crystal & symmetry & case & functional & remark & result & measured \\
\hline
anatase titanium dioxide & - & -1% uniaxial strain along [110] & GGA-PBE & - & cell volume per atom 11.7 Å^3/atom & unstrained TiO2 (I41/amd): volume 11.36 Å³/atom (diffraction) \\
cesium manganese nickel oxide Cs$_3$Mn$_2$NiO$_6$ & #1 & - & r²SCAN & - & largest local magnetic moment (spin contribution) 3.650 μB & - \\
cubic perovskite cesium cadmium fluoride & #221 & +1.2% uniaxial strain along [001] & GGA-PBE & - & total energy per atom referenced to zero strain 0.595 meV atom⁻¹; uniaxial stress σ (positive in tension) 0.799 GPa & - \\
AuSbSe2 & P3m1 & - & BLYP & - & cell volume per atom 33.3 Å^3/atom & - \\
ScGaAl2N4 & Pm & +1.5% biaxial strain in the (010) plane & r²SCAN & - & total energy per atom referenced to zero strain 5.786 meV atom⁻¹; average of the two in-plane principal stresses (tension taken as positive) 5.310 GPa & - \\
platinum antimonide PtSb & #194 & at 7.5 GPa & DFT-LDA & doubtful & length of lattice vector c 5.374 angstrom & PtSb (NiAs type, P63/mmc) at ambient pressure: a = 4.13, c = 5.472 Å \\
CuNi7 & Fm-3m & - & MACE-MPA-0 (machine-learned potential) & - & longitudinal wave velocity of the polycrystalline aggregate 5.971 km s⁻¹; polycrystalline shear wave velocity 3.159 km s⁻¹; θ$_D$ from elastic constants 472.4 K & - \\
yttrium scandium aluminum nitride YSc$_4$Al$_2$N$_7$ & #107 & - & GGA-PBE & - & cell volume per atom 11.4 Å^3/atom & - \\
cubic lanthanum titanium trioxide & #221 & at 4 GPa & PBE+rVV10L & - & density of states within about 0.2 eV of the Fermi energy 0.408 states/eV per atom & - \\
GeSi$_5$ & #10 & at 3 GPa & DFT-LDA & - & hole effective mass (harmonic mean over directions) 0.207 mₑ & - \\
MgCdZn2O4 & Amm2 & - & PBEsol+D3(BJ) & - & calculated electronic band gap 0.65 eV & - \\
GaAlNSb & #156 & - & rSCAN & - & density of states within about 0.2 eV of the Fermi energy 0.217 states/eV per atom; average electron speed at the Fermi level 9.400 10⁵ m/s & - \\
Sr2HfTiO6 & Pmm2 & - & SevenNet-0 (machine-learned potential) & - & lowest zone-center optical phonon frequency (negative if imaginary) -146.4 1/cm & - \\
Mg14MoGa & Amm2 & - & PW91 & doubtful: it includes the strain energy of another functional's geometry & ΔE$_f$ 0.08 eV per atom & - \\
LiNiO6Cl & P312 & -1% biaxial strain in the (11-20) plane & GGA-PBE & - & cell volume per atom 9.8 Å^3/atom & - \\
ordered Ta$_{0.5}$Nb$_{0.5}$WSi$_4$ & #35 & Cmm2 order with 50% unlike pairs & LAK & - & density of states within about 0.4 eV of the Fermi energy 0.219 states/eV per atom & - \\
AlB$_3$N$_4$ & #115 & -3% biaxial strain in the (110) plane & SCAN & - & electron band mass 0.38 mₑ & - \\
Hf$_3$Ge$_3$N$_8$ & #146 & - & PBE0@PBE & - & calculated electronic band gap 2.90 eV & - \\
calcium manganese oxide Ca$_3$MnO$_4$ & #12 & - & r²SCAN & - & largest local magnetic moment (spin contribution) 4.515 μB & - \\
W-Ru compound WRu$_3$ & #194 & - & rSCAN & - & cell volume per atom 14.0 Å^3/atom & - \\
ordered Ge$_{1.5}$Si$_{1.5}$N$_4$ & #6 & +0.75% biaxial strain in the (100) plane & GGA-PBEsol & - & hole effective mass (harmonic mean over directions) 1.189 mₑ; total energy per atom referenced to zero strain 1.514 meV atom⁻¹; average of the two in-plane principal stresses (tension taken as positive) 2.884 GPa & - \\
barium lanthanum tin oxide BaLaSn$_2$O$_6$ & #155 & - & CHGNet 0.3.0 (machine-learned potential) & - & cell volume per atom 14.9 Å^3/atom & - \\
ordered Ga$_{0.75}$Al$_{0.25}$N & #8 & - & GGA-PBEsol & - & electron band mass 0.21 mₑ & - \\
ordered CdS$_{0.25}$Te$_{0.75}$ & #115 & - & GGA-PBE & - & a 4.569 angstrom; length of lattice vector c 12.82 angstrom; density 5.363 g/cm^3; average nearest-neighbor distance 2.768 angstrom & - \\
ordered Ge$_{0.25}$Si$_{0.75}$O$_2$ & #5 & +0.8% biaxial strain in the (001) plane & GGA-PBEsol & - & cell volume per atom 15.0 Å^3/atom & - \\
FePd2Ni3 & P4mm & - & vdW-DF & - & density of states within about 0.2 eV of the Fermi energy 1.330 states/eV per atom; spin polarisation in the vicinity of the Fermi level -72.93 %; largest local magnetic moment (spin contribution) 2.823 μB & - \\
SnOS & #198 & - & DFT-LDA & - & cell volume per atom 15.3 Å^3/atom & - \\
Cu (copper) & #225 & - & SevenNet-l3i5 (machine-learned potential) & - & Voigt–Reuss–Hill shear modulus 40.25 GPa; Hill-averaged Young's modulus 111.1 GPa; elastic modulus C$_{11}$ 182.5 GPa; elastic modulus C$_{12}$ 141.7 GPa; elastic modulus C$_{44}$ 63.25 GPa & shear modulus 46 GPa (298 K, annealed), Young's modulus 124 GPa (wire), C11 168.4 GPa (cubic, single crystal, 298 K), C12 122.1 GPa (single crystal, 298 K), C44 75 GPa (single crystal, 300 K) \\
ordered W$_{0.5}$Mo$_{0.5}$Se$_{0.75}$Te$_{1.25}$ & #156 & -2% uniaxial strain along [0001] & rev-vdW-DF2 & - & hole effective mass (harmonic mean over directions) 1.653 mₑ; total energy per atom referenced to zero strain 1.734 meV atom⁻¹; uniaxial stress σ (positive in tension) -1.145 GPa & - \\
zirconium tantalum nitride ZrTa$_5$N$_6$ & #12 & - & MACE-MPA-0 (machine-learned potential) & without LO-TO splitting & top zone-centre optical mode 573 1/cm & - \\
anatase hafnium oxide & #141 & - & r²SCAN & - & calculated electronic band gap 4.98 eV & HfO2 (monoclinic, P21/c): band gap 5.54 eV (single crystal, optical measurement quoted from earlier work) \\
hafnium zirconium molybdenum oxide HfZr$_2$MoO$_8$ & #25 & - & CHGNet 0.3.0 (machine-learned potential) & without LO-TO splitting & top zone-centre optical mode 590 1/cm & - \\